{"compound": "Mo₃W", "space_group": "P2/m", "system": "ε_biax = +3% in the (001) plane, all other strains zero", "method": "PET-MAD-S 1.6 (machine-learned potential)", "strain energy per atom [meV atom⁻¹]": 40.34, "avg. in-plane stress (+ = tension) [GPa]": 13.45}
{"compound": "Rb4PtPd", "space_group": "R-3m", "system": "on the lattice of K4PtPd", "method": "PET-OMat-S (machine-learned potential)", "bulk modulus B_0 [GPa]": 19}
{"compound": "AlSc₂YN₄", "space_group": "P2/m", "system": "uniaxially strained by -1.5% along [010]", "method": "PBEsol", "volume per atom [Å³/atom]": 11.3}
{"compound": "silicon dioxide", "space_group": "C2/c", "experiment": "SiO2 (P42/mnm): optical gap 8.75 eV (single crystal, 290 K, optical absorption threshold)", "method": "HSE06@PBE", "calculated lowest direct band-gap energy E_dir [eV]": 7.514}
{"compound": "Ge₃SSe₂", "space_group": "Immm", "method": "r2SCAN", "enthalpy of formation [eV per atom]": -0.14}
{"compound": "PbB₂GeO₆", "space_group": "R3̄", "method": "SevenNet-0 (machine-learned potential)", "remark": "without LO-TO splitting", "highest phonon wavenumber at q = 0 (without LO–TO splitting) [cm-1]": 1184}
{"compound": "AlAu", "space_group": "Cmmm", "experiment": "AlAu (phase not stated): formation enthalpy -18.5 kcal/mol, or -0.401 eV/atom (298 K)", "method": "r²SCAN+D3(BJ)", "enthalpy of formation [eV per atom]": -0.27}
{"compound": "Mg4HfSiO8", "space_group": "F-43m", "method": "r2SCAN", "volume per atom [Å³/atom]": 10.5}
{"compound": "SbReVO₆", "space_group": "P2₁", "method": "PBE+U", "enthalpy of formation [eV per atom]": -2.02}
{"compound": "cubic hafnium dioxide", "experiment": "HfO2 (monoclinic, P21/c): formation enthalpy -1144.7 kJ/mol (298 K)", "method": "SCAN", "remark": "doubtful: it includes the strain energy of another functional's geometry", "enthalpy of formation [eV per atom]": -3.83}
{"compound": "h-boron nitride", "space_group": "P6₃/mmc", "experiment": "volume 9.04 Å³/atom (diffraction)", "method": "vdW-DF-C09", "volume per atom [Å³/atom]": 8.6}
{"compound": "19H-carborundum", "space_group": "P3m1", "system": "(112̄0) biaxial strain, ε = +0.75%", "experiment": "unstrained SiC (cubic, F-43m): smallest direct gap 6.0 eV (300 K)", "method": "PBEsol", "calculated lowest direct band-gap energy E_dir [eV]": 2.945}